First-principles data

MgTi2O4 (P1, #1) by r2SCAN+U → ΔH_f -3.12 eV per atom
LiGdPt4 (F-43m, #216) by r²SCAN → ΔH_f -0.93 eV per atom
Zr4FeRh (I422, #97) by r²SCAN → ΔH_f -0.28 eV per atom
Ba3Al2F12 (Pnnm, #58) by r²SCAN → ΔH_f -4.11 eV per atom
YIr (Pnma, #62) by r²SCAN → ΔH_f -0.79 eV per atom; vs observed: YIr (Pm-3m): formation enthalpy = -132 kJ/mol (powder, direct synthesis calorimetry at 1473 K)
Ba2CaAsO6 (Fm-3m, #225) by r²SCAN → ΔH_f -2.49 eV per atom
Sc6Ga5Sb (Cmmm, #65) by r²SCAN → ΔH_f -0.63 eV per atom
K2TlIrBr6 (R-3, #148) by r2SCAN+rVV10 → ΔH_f -1.09 eV per atom